Relaxed structures from a DFT study of interstitial Pt in GaAs (F-43m)

They can include metastable forms and reference structures, such as a clean host or a free molecule. Learned potentials proposed many of the starting structures, and made any amorphous part.

A periodic cell (As27Ga27Pt), relaxed in r2SCAN with forces of up to 0.15 eV/Å left:
55
Lattice="-8.502 0 8.502 0 8.502 8.502 -8.502 8.502 0" pbc="T T T"
Ga -0.052 2.81 2.792
Ga -2.882 5.628 2.786
Ga -5.788 8.43 2.852
As -4.286 4.219 4.213
As -9.94 9.89 4.225
As -7.096 7.022 4.286
Ga -2.875 2.807 5.611
Ga -8.523 8.482 5.647
Ga -5.788 11.402 5.624
Ga -8.469 2.803 5.697
Ga -5.66 5.607 5.692
Ga -2.864 8.506 5.666
As -12.75 9.88 7.031
As -7.132 9.929 7.042
As -9.993 12.785 7.003
As -7.029 4.175 7.138
As -9.879 7.018 7.074
As -4.276 7.086 7.073
Ga -11.317 8.424 8.375
Ga -8.556 11.4 8.382
Ga -5.788 14.134 8.391
Ga -8.474 5.604 8.511
Ga -2.866 5.682 8.485
Ga -5.71 8.513 8.462
Ga -0.035 8.493 8.483
Ga -2.882 11.325 8.459
Ga -14.087 11.231 8.582
As -12.837 6.916 9.836
As -9.956 4.221 9.884
As -7.097 7.084 9.895
As -15.637 9.883 9.919
As -4.28 9.904 9.888
As -9.794 9.996 9.911
As -7.135 12.735 9.866
As -12.744 12.777 9.929
As -9.931 15.568 9.908
Pt -12.095 9.236 10.557
Ga -5.686 5.681 11.305
Ga -8.503 8.502 11.312
Ga -2.861 8.484 11.306
Ga -5.71 11.322 11.288
Ga -8.505 14.154 11.317
Ga -11.287 11.455 11.392
As -10.002 7.114 12.673
As -7.088 9.902 12.735
As -15.668 12.786 12.682
As -12.759 15.565 12.74
As -9.864 12.769 12.811
As -12.774 9.993 12.873
Ga -8.588 5.707 14.084
Ga -5.683 8.487 14.133
Ga -11.356 14.153 14.173
As -12.809 12.739 15.545
As -15.658 15.594 15.516
As -9.939 9.906 15.581

A periodic cell (As27Ga27Pt), relaxed in r2SCAN with forces of up to 0.19 eV/Å left:
55
Lattice="-8.502 0 8.502 0 8.502 8.502 -8.502 8.502 0" pbc="T T T"
Ga -0.056 0.044 0.02
Ga -2.866 0.037 2.838
Ga -2.886 5.636 2.773
Ga -5.726 8.507 2.828
Ga -8.595 5.724 2.877
Ga -8.496 11.367 2.877
As -4.293 4.24 4.226
As -7.118 7.104 4.267
As -9.928 9.934 4.259
Ga -2.846 8.442 5.605
Ga -2.876 2.828 5.651
Ga -11.334 5.748 5.682
Ga -5.695 5.661 5.651
Ga -0.066 5.67 5.654
Ga -8.478 8.56 5.684
Ga -5.723 11.416 5.752
As -7.094 4.232 7.069
As -9.866 7.108 7.062
As -4.278 7.085 7.065
As -12.779 9.903 7.079
As -7.088 9.965 7.128
As -9.973 12.751 7.078
Ga -5.685 2.826 8.499
Ga -8.517 5.639 8.492
Ga -2.876 5.673 8.496
Ga -11.39 8.429 8.462
Ga -5.681 8.494 8.497
Ga -8.588 11.319 8.5
Ga -2.854 11.328 8.491
Ga -5.983 14.232 8.596
As -9.9 4.219 9.93
As -7.078 7.049 9.902
As -12.849 7.083 9.92
As -9.949 9.831 9.859
As -15.619 9.944 9.931
As -4.273 9.93 9.896
As -12.766 12.74 9.917
As -9.977 15.613 9.918
As -7.247 12.72 9.993
Ga -8.514 8.461 11.299
Ga -11.335 11.267 11.254
Ga -5.705 11.329 11.31
Ga -14.165 14.16 11.35
As -9.948 7.037 12.687
As -12.739 9.899 12.718
As -7.086 9.871 12.714
As -9.937 12.676 12.729
As -15.592 12.787 12.79
As -12.762 15.597 12.753
Ga -8.466 11.299 14.135
Ga -5.688 8.491 14.168
Pt -11.87 11.76 14.391
As -9.947 9.906 15.519
As -15.702 15.642 15.562
As -12.512 13.31 16.16

A periodic cell (As27Ga27Pt, charge +2), relaxed in HSE06:
55
Lattice="-8.502 0 8.502 0 8.502 8.502 -8.502 8.502 0" pbc="T T T"
Ga -5.629 5.62 0.076
Ga -2.776 0.168 2.769
Ga -5.641 2.856 2.837
Ga -8.472 5.681 2.846
Ga -2.833 5.656 2.841
Ga -5.646 8.482 2.852
As -4.233 4.243 4.262
As -7.056 7.077 4.261
As -9.86 9.945 4.277
Ga -5.648 0.16 5.627
Ga -2.837 2.819 5.656
Ga -8.476 2.853 5.674
Ga -11.243 5.623 5.688
Ga -5.643 5.662 5.669
Ga -8.465 8.485 5.669
Ga -2.836 8.483 5.669
Ga -5.606 11.266 5.71
Ga -0.155 5.693 5.754
As -7.052 4.245 7.078
As -9.876 7.074 7.086
As -4.226 7.064 7.088
As -12.709 9.868 7.112
As -7.067 9.896 7.097
As -9.93 12.658 7.139
Ga -8.534 0.161 8.528
Ga -5.662 2.821 8.476
Ga -11.333 2.866 8.482
Ga -8.471 5.654 8.484
Ga -11.29 8.454 8.525
Ga -5.642 8.483 8.479
Ga -8.454 11.294 8.542
Ga -11.314 14.181 8.509
As -9.919 4.276 9.898
As -12.732 7.077 9.937
As -7.068 7.084 9.881
As -9.883 9.877 9.938
As -4.268 9.952 9.876
As -12.69 12.661 9.894
As -9.895 15.593 9.92
As -15.539 9.94 9.954
As -7.08 12.735 9.951
Ga -5.552 5.71 11.168
Ga -8.524 2.865 11.284
Ga -8.461 8.459 11.355
Ga -11.278 11.298 11.365
As -9.937 7.082 12.745
As -12.722 9.897 12.748
As -7.091 9.954 12.72
As -9.866 12.735 12.741
As -12.545 15.509 12.653
As -15.537 12.651 12.793
Pt -14.73 14.819 13.604
As -9.941 9.95 15.548
As -12.748 12.769 15.572
As -15.677 15.492 15.78

A periodic cell (As27Ga27Pt, charge +1, net moment 1 μB), relaxed in HSE06:
55
Lattice="-8.502 0 8.502 0 8.502 8.502 -8.502 8.502 0" pbc="T T T"
Ga -0.108 0.039 0.105
Ga -2.818 2.775 0.087
Ga -5.694 5.767 0.116
Ga -5.655 2.848 2.842
Ga -0.091 2.769 2.819
Ga -8.481 5.674 2.849
As -4.235 4.265 4.24
As -7.06 7.091 4.242
As -9.946 9.886 4.274
Ga -5.612 11.19 5.605
Ga -5.658 0.067 5.658
Ga -2.841 2.846 5.661
Ga -8.489 2.851 5.674
Ga -11.274 5.702 5.653
Ga -5.652 5.673 5.657
Ga -0.116 5.765 5.695
Ga -8.477 8.494 5.659
As -7.075 4.268 7.077
As -9.889 7.107 7.083
As -4.237 7.092 7.065
As -12.741 9.948 7.085
As -7.061 9.896 7.063
As -9.937 12.764 7.072
Ga -8.442 11.39 8.446
Ga -5.673 2.848 8.489
Ga -8.489 5.676 8.49
Ga -2.848 5.669 8.485
Ga -5.656 8.496 8.479
Ga -11.289 8.555 8.474
As -9.908 4.258 9.911
As -12.683 7.131 9.91
As -7.081 7.106 9.89
As -15.581 9.927 9.923
As -4.266 9.889 9.945
As -9.871 9.976 9.876
As -12.748 12.757 9.894
As -7.068 12.766 9.941
As -9.954 15.55 9.955
Ga -11.324 5.667 11.328
Ga -5.653 5.699 11.274
Ga -14.165 8.499 11.317
Ga -8.47 8.554 11.292
Ga -11.289 11.382 11.29
Ga -11.37 16.973 11.37
As -15.565 12.703 12.584
As -9.907 7.133 12.687
As -12.674 9.897 12.676
As -7.083 9.953 12.743
As -9.891 12.76 12.748
As -12.78 15.571 12.781
Ga -11.316 8.501 14.166
Pt -14.789 13.518 14.78
As -9.922 9.93 15.583
As -12.59 12.709 15.566
As -15.61 15.755 15.617

A periodic cell (As27Ga27Pt), relaxed in HSE06:
55
Lattice="-8.502 0 8.502 0 8.502 8.502 -8.502 8.502 0" pbc="T T T"
Ga -2.808 2.749 0.064
Ga -0.069 2.745 2.806
Ga -5.662 2.853 2.834
Ga -8.479 5.664 2.843
As -4.236 4.268 4.24
As -7.067 7.098 4.24
As -9.944 9.883 4.27
Ga -5.661 0.032 5.667
Ga -8.492 2.842 5.668
Ga -2.831 2.853 5.664
Ga -11.289 5.685 5.692
Ga -5.655 5.678 5.655
Ga -8.476 8.499 5.67
As -7.072 4.261 7.075
As -9.887 7.113 7.091
As -4.24 7.096 7.07
As -12.746 9.949 7.077
As -7.055 9.909 7.055
As -9.926 12.787 7.058
Ga -8.432 11.41 8.435
Ga -5.671 2.84 8.498
Ga -8.495 5.665 8.498
Ga -2.841 5.668 8.485
Ga -5.669 8.502 8.478
Ga -11.297 8.556 8.483
Ga -14.109 5.736 8.588
Ga -8.564 16.991 8.562
As -9.913 4.241 9.913
As -7.086 7.112 9.89
As -12.693 7.156 9.936
As -15.59 9.905 9.906
As -4.268 9.887 9.947
As -9.863 9.987 9.865
As -12.754 12.77 9.902
As -7.048 12.789 9.925
As -9.949 15.557 9.956
Ga -11.315 5.677 11.322
Ga -5.69 5.682 11.29
Ga -14.158 8.521 11.331
Ga -8.481 8.555 11.299
Ga -11.289 11.386 11.289
Ga -11.376 16.961 11.377
As -15.71 12.792 12.564
As -9.929 7.159 12.701
As -12.687 9.93 12.692
As -7.07 9.943 12.75
As -9.902 12.77 12.757
As -12.782 15.544 12.783
Ga -8.59 5.738 14.12
Ga -14.118 11.222 14.097
Ga -11.33 8.521 14.164
Pt -14.771 13.434 14.761
As -9.901 9.911 15.588
As -15.6 15.707 15.608
As -12.571 12.788 15.701

A periodic cell (As27Ga27Pt, charge +4), relaxed in HSE06:
55
Lattice="-8.502 0 8.502 0 8.502 8.502 -8.502 8.502 0" pbc="T T T"
Ga -0.102 0.098 0.035
Ga -5.559 5.596 0.13
Ga -2.795 0.098 2.721
Ga -0.114 2.803 2.745
Ga -5.647 2.858 2.845
Ga -2.857 5.638 2.855
Ga -8.466 5.67 2.873
Ga -5.664 8.475 2.879
As -4.254 4.241 4.273
As -7.067 7.067 4.276
As -9.917 9.891 4.303
Ga -5.634 0.205 5.611
Ga -0.219 5.651 5.625
Ga -2.857 2.834 5.659
Ga -8.486 2.859 5.687
Ga -11.226 5.615 5.75
Ga -5.666 5.655 5.679
Ga -8.47 8.475 5.678
Ga -2.853 8.471 5.689
Ga -5.584 11.226 5.752
As -7.072 4.245 7.091
As -9.883 7.093 7.115
As -4.253 7.055 7.083
As -7.087 9.879 7.107
As -9.914 12.696 7.137
As -12.709 9.902 7.163
Ga -5.697 2.849 8.508
Ga -8.493 5.645 8.487
Ga -2.854 5.682 8.499
Ga -11.29 8.476 8.55
Ga -5.654 8.473 8.482
Ga -8.449 11.318 8.534
Ga -2.829 11.315 8.505
As -9.95 4.268 9.893
As -7.123 7.103 9.875
As -15.549 9.896 9.946
As -9.899 9.924 9.936
As -4.294 9.925 9.894
As -12.709 12.702 9.94
As -9.91 15.527 9.93
As -12.718 7.097 9.968
As -7.083 12.742 9.953
Ga -5.686 5.695 11.168
Ga -8.488 8.502 11.342
Ga -11.301 11.321 11.388
As -9.964 7.107 12.7
As -7.112 9.964 12.719
As -12.722 9.878 12.751
As -15.509 12.566 12.793
As -9.885 12.742 12.757
As -12.617 15.531 12.813
Pt -14.782 14.731 13.664
As -9.937 9.925 15.54
As -12.732 12.735 15.597
As -15.501 15.543 15.792

A periodic cell (As27Ga27Pt, charge +3, net moment 1 μB), relaxed in HSE06:
55
Lattice="-8.502 0 8.502 0 8.502 8.502 -8.502 8.502 0" pbc="T T T"
Ga -0.089 0.122 0.039
Ga -5.601 5.61 0.106
Ga -2.794 0.127 2.744
Ga -0.078 2.824 2.759
Ga -5.653 2.852 2.85
Ga -2.85 5.646 2.854
Ga -8.475 5.67 2.867
Ga -5.663 8.473 2.868
As -4.249 4.24 4.271
As -7.068 7.068 4.273
As -9.897 9.909 4.292
Ga -5.657 0.168 5.639
Ga -2.849 2.828 5.66
Ga -8.487 2.851 5.687
Ga -11.236 5.615 5.735
Ga -5.662 5.653 5.678
Ga -0.186 5.693 5.706
Ga -8.475 8.474 5.678
Ga -2.856 8.475 5.683
Ga -5.601 11.237 5.74
As -7.07 4.242 7.09
As -9.883 7.082 7.112
As -4.249 7.056 7.09
As -12.712 9.886 7.139
As -7.088 9.882 7.11
As -9.922 12.679 7.141
Ga -5.685 2.83 8.496
Ga -8.487 5.646 8.493
Ga -2.841 5.676 8.506
Ga -11.297 8.466 8.543
Ga -5.656 8.475 8.485
Ga -8.457 11.306 8.545
Ga -2.838 11.338 8.499
As -9.943 4.269 9.899
As -7.107 7.095 9.884
As -15.553 9.906 9.947
As -9.899 9.901 9.942
As -4.291 9.936 9.89
As -12.709 12.68 9.927
As -9.912 15.551 9.931
As -12.73 7.084 9.958
As -7.085 12.737 9.957
Ga -5.625 5.708 11.169
Ga -8.484 8.483 11.354
Ga -11.297 11.307 11.384
As -9.958 7.096 12.73
As -7.106 9.949 12.731
As -12.733 9.883 12.753
As -15.541 12.581 12.799
As -9.884 12.737 12.758
As -12.586 15.536 12.766
Pt -14.758 14.732 13.614
As -9.949 9.934 15.547
As -12.749 12.748 15.591
As -15.58 15.528 15.772

A periodic cell (As27Ga27Pt, charge +2, net moment 2 μB), relaxed in HSE06:
55
Lattice="-8.502 0 8.502 0 8.502 8.502 -8.502 8.502 0" pbc="T T T"
Ga -0.098 0.088 0.024
Ga -5.608 5.629 0.092
Ga -2.819 0.084 2.744
Ga -0.099 2.794 2.743
Ga -5.658 2.848 2.853
Ga -2.846 5.648 2.854
Ga -8.482 5.668 2.859
Ga -5.669 8.48 2.861
As -4.242 4.238 4.272
As -7.071 7.069 4.271
As -9.92 9.898 4.274
Ga -5.637 0.159 5.687
Ga -8.485 2.848 5.682
Ga -11.25 5.629 5.729
Ga -5.662 5.649 5.678
Ga -0.15 5.646 5.673
Ga -8.482 8.48 5.673
Ga -2.849 8.471 5.679
Ga -5.622 11.248 5.717
Ga -11.331 11.332 5.669
As -7.067 4.239 7.098
As -9.882 7.085 7.113
As -4.249 7.059 7.091
As -7.083 9.884 7.106
As -9.906 12.7 7.142
As -12.688 9.914 7.159
Ga -8.486 5.647 8.497
Ga -2.835 5.671 8.506
Ga -5.66 8.472 8.491
Ga -14.174 11.334 8.514
Ga -8.455 11.303 8.544
Ga -11.287 8.468 8.554
As -9.951 4.266 9.893
As -7.096 7.084 9.897
As -15.571 9.899 9.927
As -4.29 9.939 9.891
As -12.699 12.7 9.935
As -9.916 15.56 9.929
As -12.729 7.088 9.961
As -9.884 9.902 9.956
As -7.079 12.746 9.951
Ga -5.66 5.651 11.199
Ga -8.469 8.475 11.369
Ga -11.297 11.303 11.385
As -9.945 7.086 12.74
As -12.734 9.884 12.758
As -7.088 9.945 12.752
As -15.572 12.565 12.755
As -9.89 12.744 12.764
As -12.593 15.583 12.795
Pt -14.774 14.746 13.597
As -9.951 9.939 15.55
As -12.764 12.758 15.579
As -15.542 15.596 15.767
Ga -11.356 11.341 16.987

A periodic cell (As27Ga27Pt, charge +2), relaxed in HSE06:
55
Lattice="-8.502 0 8.502 0 8.502 8.502 -8.502 8.502 0" pbc="T T T"
Ga -5.641 5.62 0.085
Ga -2.787 0.156 2.77
Ga -5.655 2.845 2.853
Ga -8.486 5.671 2.857
Ga -2.842 5.652 2.857
Ga -5.661 8.475 2.859
As -4.246 4.237 4.273
As -7.07 7.069 4.27
As -9.879 9.93 4.284
Ga -5.667 0.118 5.647
Ga -8.487 2.842 5.685
Ga -11.258 5.623 5.7
Ga -5.66 5.652 5.681
Ga -8.482 8.475 5.68
Ga -2.854 8.483 5.681
Ga -11.358 11.308 5.664
Ga -5.616 11.256 5.729
Ga -0.18 5.714 5.791
As -7.068 4.235 7.094
As -9.892 7.071 7.103
As -4.242 7.057 7.097
As -12.728 9.855 7.118
As -7.086 9.889 7.107
As -9.944 12.649 7.14
Ga -8.56 0.149 8.544
Ga -11.346 2.86 8.493
Ga -8.48 5.653 8.498
Ga -11.302 8.458 8.541
Ga -5.657 8.481 8.486
Ga -14.177 11.309 8.486
Ga -11.331 14.168 8.515
Ga -8.467 11.294 8.553
As -9.935 4.272 9.905
As -12.741 7.071 9.949
As -7.079 7.086 9.892
As -4.281 9.945 9.887
As -12.71 12.653 9.907
As -9.913 15.576 9.928
As -15.558 9.928 9.961
As -9.892 9.877 9.953
As -7.088 12.73 9.962
Ga -5.539 5.731 11.167
Ga -8.55 2.848 11.284
Ga -8.472 8.459 11.371
Ga -11.293 11.296 11.377
As -7.096 9.937 12.742
As -12.566 15.528 12.687
As -9.953 7.085 12.761
As -12.739 9.892 12.757
As -15.561 12.609 12.801
As -9.881 12.73 12.756
Pt -14.777 14.748 13.572
As -9.953 9.944 15.561
As -12.759 12.764 15.585
As -15.663 15.516 15.779

A periodic cell (As27Ga27Pt, charge +2), relaxed in DD-RSH-CAM:
55
Lattice="-8.502 0 8.502 0 8.502 8.502 -8.502 8.502 0" pbc="T T T"
Ga -5.63 5.625 0.072
Ga -2.778 0.169 2.772
Ga -5.641 2.855 2.838
Ga -8.472 5.684 2.845
Ga -2.833 5.655 2.842
Ga -5.647 8.483 2.851
As -4.233 4.242 4.263
As -7.056 7.077 4.262
As -9.859 9.945 4.278
Ga -5.646 0.153 5.631
Ga -8.476 2.852 5.674
Ga -11.247 5.628 5.687
Ga -5.642 5.662 5.67
Ga -8.465 8.485 5.669
Ga -2.836 8.481 5.668
Ga -11.34 11.319 5.657
Ga -5.611 11.272 5.705
Ga -0.148 5.688 5.753
As -7.052 4.245 7.079
As -9.876 7.075 7.085
As -4.225 7.063 7.089
As -12.707 9.866 7.115
As -7.067 9.897 7.096
As -9.93 12.656 7.139
Ga -8.532 0.163 8.526
Ga -5.661 2.819 8.476
Ga -11.335 2.867 8.48
Ga -8.471 5.654 8.485
Ga -11.288 8.453 8.527
Ga -5.644 8.482 8.479
Ga -8.453 11.294 8.543
Ga -11.312 14.18 8.51
As -9.922 4.276 9.896
As -12.733 7.077 9.938
As -7.067 7.08 9.884
As -9.881 9.875 9.94
As -4.27 9.952 9.874
As -12.689 12.658 9.894
As -9.895 15.597 9.919
As -15.538 9.94 9.956
As -7.079 12.737 9.951
Ga -5.554 5.704 11.175
Ga -8.525 2.865 11.282
Ga -8.46 8.456 11.356
Ga -11.277 11.298 11.365
As -9.934 7.079 12.746
As -12.723 9.898 12.748
As -7.09 9.949 12.723
As -9.867 12.737 12.741
As -12.551 15.521 12.656
As -15.545 12.65 12.784
Pt -14.726 14.811 13.607
As -9.943 9.95 15.546
As -12.75 12.771 15.57
As -15.672 15.506 15.774

A periodic cell (As27Ga27Pt, charge +1, net moment 1 μB), relaxed in DD-RSH-CAM:
55
Lattice="-8.502 0 8.502 0 8.502 8.502 -8.502 8.502 0" pbc="T T T"
Ga -0.107 0.038 0.104
Ga -2.818 2.774 0.089
Ga -5.686 5.768 0.112
Ga -5.655 2.848 2.842
Ga -0.093 2.768 2.819
Ga -8.48 5.672 2.848
As -4.235 4.265 4.24
As -7.06 7.091 4.242
As -9.947 9.883 4.275
Ga -5.609 11.198 5.602
Ga -5.661 0.064 5.661
Ga -2.841 2.846 5.66
Ga -8.49 2.852 5.675
Ga -11.28 5.699 5.659
Ga -5.652 5.673 5.657
Ga -0.113 5.766 5.687
Ga -8.476 8.495 5.66
As -7.075 4.269 7.077
As -9.89 7.107 7.084
As -4.236 7.092 7.064
As -12.743 9.948 7.085
As -7.059 9.9 7.061
As -9.934 12.765 7.067
Ga -8.439 11.393 8.443
Ga -5.675 2.848 8.49
Ga -8.489 5.675 8.49
Ga -2.848 5.668 8.484
Ga -5.656 8.497 8.478
Ga -11.288 8.557 8.474
As -9.907 4.258 9.909
As -12.678 7.133 9.911
As -7.081 7.107 9.89
As -15.582 9.926 9.922
As -4.267 9.887 9.946
As -9.869 9.98 9.873
As -12.751 12.758 9.896
As -7.063 12.767 9.938
As -9.954 15.548 9.955
Ga -11.323 5.665 11.327
Ga -5.659 5.697 11.28
Ga -14.163 8.499 11.316
Ga -8.47 8.557 11.291
Ga -11.289 11.383 11.29
Ga -11.371 16.97 11.372
As -15.576 12.701 12.589
As -9.908 7.135 12.682
As -12.672 9.896 12.674
As -7.083 9.953 12.745
As -9.893 12.761 12.75
As -12.782 15.569 12.784
Ga -11.315 8.501 14.165
Pt -14.784 13.523 14.776
As -9.921 9.93 15.583
As -12.595 12.707 15.577
As -15.614 15.749 15.62

A periodic cell (As27Ga27Pt), relaxed in DD-RSH-CAM:
55
Lattice="-8.502 0 8.502 0 8.502 8.502 -8.502 8.502 0" pbc="T T T"
Ga -2.808 2.747 0.065
Ga -0.07 2.743 2.806
Ga -5.662 2.853 2.834
Ga -8.478 5.664 2.843
As -4.235 4.269 4.239
As -7.066 7.099 4.24
As -9.946 9.881 4.271
Ga -5.664 0.029 5.67
Ga -8.492 2.841 5.668
Ga -2.83 2.853 5.664
Ga -11.293 5.681 5.694
Ga -5.655 5.678 5.655
Ga -8.476 8.499 5.671
As -7.072 4.262 7.075
As -9.889 7.112 7.09
As -4.24 7.097 7.07
As -12.747 9.948 7.076
As -7.053 9.913 7.053
As -9.923 12.789 7.055
Ga -8.429 11.412 8.433
Ga -5.672 2.84 8.498
Ga -8.495 5.664 8.498
Ga -2.841 5.667 8.484
Ga -5.669 8.502 8.478
Ga -11.296 8.557 8.482
Ga -14.105 5.74 8.587
Ga -8.566 16.992 8.564
As -9.912 4.239 9.912
As -7.086 7.112 9.891
As -12.689 7.159 9.938
As -15.589 9.906 9.906
As -4.269 9.886 9.948
As -9.86 9.99 9.863
As -12.756 12.769 9.902
As -7.046 12.791 9.922
As -9.951 15.555 9.958
Ga -11.314 5.676 11.321
Ga -5.691 5.678 11.293
Ga -14.158 8.522 11.331
Ga -8.481 8.556 11.297
Ga -11.287 11.387 11.287
Ga -11.378 16.959 11.378
As -15.71 12.785 12.57
As -9.932 7.162 12.697
As -12.685 9.931 12.69
As -7.07 9.943 12.75
As -9.902 12.77 12.758
As -12.784 15.542 12.785
Ga -8.589 5.742 14.116
Ga -14.116 11.229 14.095
Ga -11.33 8.522 14.164
Pt -14.768 13.443 14.76
As -9.9 9.911 15.587
As -15.606 15.704 15.613
As -12.578 12.779 15.701

A periodic cell (As27Ga27Pt, charge +4), relaxed in DD-RSH-CAM:
55
Lattice="-8.502 0 8.502 0 8.502 8.502 -8.502 8.502 0" pbc="T T T"
Ga -0.101 0.095 0.031
Ga -5.563 5.601 0.125
Ga -2.798 0.094 2.722
Ga -0.112 2.805 2.747
Ga -5.648 2.857 2.846
Ga -2.856 5.639 2.857
Ga -8.467 5.671 2.872
Ga -5.665 8.476 2.878
As -4.253 4.24 4.274
As -7.067 7.067 4.277
As -9.919 9.891 4.302
Ga -5.633 0.196 5.615
Ga -0.208 5.649 5.629
Ga -2.856 2.833 5.663
Ga -8.485 2.859 5.686
Ga -11.23 5.62 5.745
Ga -5.666 5.654 5.679
Ga -8.471 8.476 5.676
Ga -2.852 8.469 5.688
Ga -5.588 11.23 5.747
As -7.071 4.245 7.092
As -9.883 7.093 7.114
As -4.252 7.054 7.083
As -7.087 9.879 7.106
As -9.912 12.696 7.139
As -12.709 9.901 7.167
Ga -5.696 2.849 8.51
Ga -8.493 5.646 8.488
Ga -2.854 5.679 8.499
Ga -5.655 8.472 8.483
Ga -8.448 11.318 8.534
Ga -2.831 11.316 8.503
Ga -11.289 8.476 8.551
As -9.951 4.269 9.892
As -7.122 7.101 9.878
As -15.551 9.895 9.945
As -9.898 9.924 9.937
As -4.296 9.925 9.894
As -12.708 12.701 9.941
As -9.91 15.527 9.929
As -12.719 7.097 9.968
As -7.083 12.744 9.952
Ga -5.683 5.692 11.174
Ga -8.486 8.502 11.343
Ga -11.301 11.321 11.388
As -9.959 7.104 12.703
As -7.11 9.96 12.722
As -12.722 9.878 12.75
As -15.517 12.571 12.787
As -9.885 12.744 12.757
As -12.617 15.538 12.805
Pt -14.775 14.726 13.667
As -9.938 9.926 15.539
As -12.733 12.737 15.595
As -15.509 15.549 15.789

A periodic cell (As27Ga27Pt, charge +3, net moment 1 μB), relaxed in DD-RSH-CAM:
55
Lattice="-8.502 0 8.502 0 8.502 8.502 -8.502 8.502 0" pbc="T T T"
Ga -0.088 0.12 0.036
Ga -5.604 5.616 0.102
Ga -2.797 0.124 2.745
Ga -0.078 2.825 2.759
Ga -5.654 2.852 2.851
Ga -2.849 5.646 2.855
Ga -8.476 5.672 2.866
Ga -5.664 8.474 2.867
As -4.249 4.239 4.272
As -7.068 7.068 4.274
As -9.898 9.909 4.292
Ga -5.654 0.162 5.644
Ga -2.849 2.827 5.662
Ga -8.487 2.851 5.686
Ga -11.241 5.621 5.731
Ga -5.662 5.653 5.679
Ga -0.177 5.689 5.707
Ga -8.475 8.475 5.677
Ga -2.856 8.473 5.681
Ga -5.606 11.241 5.736
As -7.069 4.241 7.091
As -9.883 7.082 7.112
As -4.248 7.054 7.091
As -12.71 9.886 7.142
As -7.088 9.882 7.109
As -9.92 12.678 7.141
Ga -5.684 2.83 8.497
Ga -8.486 5.646 8.493
Ga -2.841 5.673 8.507
Ga -11.296 8.466 8.544
Ga -5.658 8.473 8.486
Ga -8.456 11.306 8.546
As -9.945 4.269 9.898
As -7.106 7.091 9.888
As -15.555 9.905 9.947
As -9.898 9.9 9.944
As -4.293 9.936 9.889
As -12.709 12.678 9.928
As -9.912 15.552 9.93
As -12.73 7.084 9.958
As -7.085 12.739 9.957
Ga -5.624 5.704 11.177
Ga -8.483 8.482 11.356
Ga -11.297 11.308 11.385
As -9.953 7.093 12.731
As -7.104 9.946 12.735
As -12.733 9.883 12.752
As -15.549 12.584 12.792
As -9.885 12.739 12.758
As -12.589 15.545 12.763
Pt -14.752 14.727 13.619
As -9.95 9.934 15.545
As -12.752 12.749 15.588
As -15.582 15.539 15.768
Ga -11.342 11.339 16.999

A periodic cell (As27Ga27Pt, charge +2, net moment 2 μB), relaxed in DD-RSH-CAM:
55
Lattice="-8.502 0 8.502 0 8.502 8.502 -8.502 8.502 0" pbc="T T T"
Ga -0.098 0.086 0.021
Ga -5.611 5.632 0.089
Ga -2.821 0.083 2.743
Ga -0.099 2.796 2.744
Ga -5.659 2.848 2.854
Ga -2.845 5.648 2.856
Ga -8.483 5.669 2.859
Ga -5.67 8.48 2.86
As -4.242 4.237 4.273
As -7.071 7.069 4.271
As -9.92 9.897 4.273
Ga -5.634 0.155 5.691
Ga -8.485 2.847 5.681
Ga -11.255 5.633 5.726
Ga -5.662 5.649 5.678
Ga -0.144 5.644 5.676
Ga -8.482 8.48 5.672
Ga -2.848 8.47 5.678
Ga -11.33 11.332 5.67
Ga -5.626 11.252 5.713
As -7.066 4.238 7.099
As -9.882 7.085 7.112
As -4.248 7.058 7.091
As -7.083 9.884 7.105
As -9.905 12.698 7.145
As -12.685 9.915 7.162
Ga -8.485 5.647 8.497
Ga -2.835 5.67 8.506
Ga -5.662 8.47 8.492
Ga -14.174 11.333 8.516
Ga -8.454 11.303 8.545
Ga -11.286 8.468 8.556
As -9.952 4.267 9.891
As -7.095 7.081 9.9
As -15.572 9.898 9.927
As -4.292 9.94 9.89
As -12.697 12.698 9.936
As -9.917 15.559 9.928
As -12.729 7.088 9.961
As -9.882 9.901 9.958
As -7.079 12.747 9.951
Ga -5.657 5.648 11.204
Ga -8.467 8.473 11.371
Ga -11.296 11.303 11.386
As -9.942 7.084 12.742
As -12.735 9.884 12.758
As -7.086 9.942 12.754
As -15.578 12.57 12.751
As -9.891 12.746 12.764
As -12.596 15.589 12.789
Pt -14.767 14.741 13.602
As -9.952 9.94 15.548
As -12.767 12.76 15.576
As -15.547 15.6 15.763
Ga -11.358 11.343 16.985

A periodic cell (As27Ga27Pt, charge +2), relaxed in DD-RSH-CAM:
55
Lattice="-8.502 0 8.502 0 8.502 8.502 -8.502 8.502 0" pbc="T T T"
Ga -5.643 5.629 0.082
Ga -2.791 0.156 2.768
Ga -5.656 2.845 2.854
Ga -8.487 5.674 2.855
Ga -2.842 5.652 2.858
Ga -5.662 8.476 2.858
As -4.245 4.235 4.274
As -7.07 7.069 4.27
As -9.881 9.929 4.283
Ga -5.662 0.112 5.656
Ga -8.486 2.842 5.684
Ga -11.259 5.63 5.698
Ga -5.66 5.651 5.681
Ga -8.482 8.476 5.679
Ga -2.855 8.479 5.679
Ga -11.356 11.308 5.667
Ga -5.623 11.259 5.721
Ga -0.167 5.707 5.785
As -7.067 4.233 7.096
As -9.89 7.072 7.105
As -4.242 7.054 7.097
As -12.723 9.855 7.123
As -7.087 9.889 7.106
As -9.94 12.649 7.141
Ga -8.563 0.151 8.541
Ga -8.48 5.652 8.499
Ga -11.297 8.459 8.546
Ga -5.659 8.478 8.485
Ga -14.175 11.309 8.488
Ga -11.331 14.166 8.515
Ga -8.465 11.295 8.554
As -9.94 4.271 9.9
As -7.078 7.081 9.895
As -4.285 9.947 9.883
As -12.709 12.652 9.91
As -9.914 15.577 9.927
As -12.739 7.072 9.951
As -15.56 9.926 9.96
As -9.886 9.875 9.958
As -7.087 12.733 9.962
Ga -5.546 5.722 11.178
Ga -8.555 2.848 11.28
Ga -8.468 8.456 11.375
Ga -11.29 11.296 11.379
As -7.091 9.932 12.748
As -12.571 15.541 12.691
As -9.95 7.08 12.762
As -12.739 9.891 12.756
As -15.569 12.609 12.79
As -9.881 12.732 12.757
Pt -14.764 14.736 13.585
As -9.958 9.945 15.557
As -12.767 12.77 15.578
As -15.659 15.531 15.774
Ga -11.354 11.366 16.989
